Computed values

palladium selenide Pd3Se2 (R32), under 2.5 GPa by PBEsol → near-Fermi-level density of states (DOS, window half-width ≈ 0.2 eV) 0.343 states/eV per atom
ordered AgIn1.5Al1.5 (R32) by r²SCAN+SOC (remark: doubtful) → near-Fermi-level density of states (DOS, window half-width ≈ 0.2 eV) 0.352 states/eV per atom
Ta-V-Sn compound TaVSn (Imma) by PBEsol → near-Fermi-level density of states (DOS, window half-width ≈ 0.2 eV) 0.796 states/eV per atom, arithmetic mean of the Voigt and Reuss shear moduli 72.92 GPa, E_VRH 191.9 GPa, Poisson's ratio ν_H in the Hill approximation 0.316, v_L (polycrystal) 4.883 km/s, polycrystalline shear wave velocity 2.533 km/s
molybdenum nitride MoN (P6_3/mmc), biaxial ε_∥ = +2.4%, (10-10) plane by HSE06 → near-Fermi-level density of states (DOS, window half-width ≈ 0.2 eV) 0.297 states/eV per atom, E(ε) − E(0) 29.16 meV atom⁻¹, direction-averaged in-plane stress σ_ip (positive for tension) 19.01 GPa
zirconium vanadium carbide ZrVC (C2/m), with the lattice vectors of ZrTiC by HSE06 → near-Fermi-level density of states (DOS, window half-width ≈ 0.2 eV) 0.473 states/eV per atom
Ta2Mo2CN (Pm) by PBEsol → near-Fermi-level density of states (DOS, window half-width ≈ 0.2 eV) 0.409 states/eV per atom, arithmetic mean of the Voigt and Reuss shear moduli 143.8 GPa, E_VRH 368.7 GPa, free-carrier plasma energy averaged over all directions 5.145 eV, ρ_0λ averaged over transport directions 11.16 10⁻¹⁶ Ω m², Poisson's ratio ν_H in the Hill approximation 0.282
Ti2WSi6 (C222) by vdW-DF2 → near-Fermi-level density of states (DOS, window half-width ≈ 0.2 eV) 0.282 states/eV per atom
TaSi2C3 (P3m1), +2% axial strain along [0001] at fixed cross-section by HSEsol → near-Fermi-level density of states (DOS, window half-width ≈ 0.2 eV) 0.278 states/eV per atom, E(ε) − E(0) 6.496 meV atom⁻¹, uniaxial stress (tension positive) 8.887 GPa
SnGeSi (P3m1), -2% biaxial strain in the (0001) plane by LDA → near-Fermi-level density of states (DOS, window half-width ≈ 0.2 eV) 0.067 states/eV per atom
hafnium ruthenium boride HfRu2B2 (I4/mmm) by LDA → near-Fermi-level density of states (DOS, window half-width ≈ 0.2 eV) 0.587 states/eV per atom
Cu2ZnSnSe3Te (Cm), biaxial ε_∥ = +1.2%, (001) plane by LDA → near-Fermi-level density of states (DOS, window half-width ≈ 0.2 eV) 0.107 states/eV per atom
B1 TaC, uniaxial strain ∥ [110]: +3% by LDA → near-Fermi-level density of states (DOS, window half-width ≈ 0.2 eV) 0.313 states/eV per atom, average electron speed at the Fermi level 9.366 10⁵ m/s, free-carrier plasma energy averaged over all directions 8.216 eV, ρ_0λ averaged over transport directions 7.000 10⁻¹⁶ Ω m², uniaxial stress (tension positive) 13.98 GPa [measured: unstrained TaC (Fm-3m): plasma energy = 7.9 eV (fit to optical phase data)]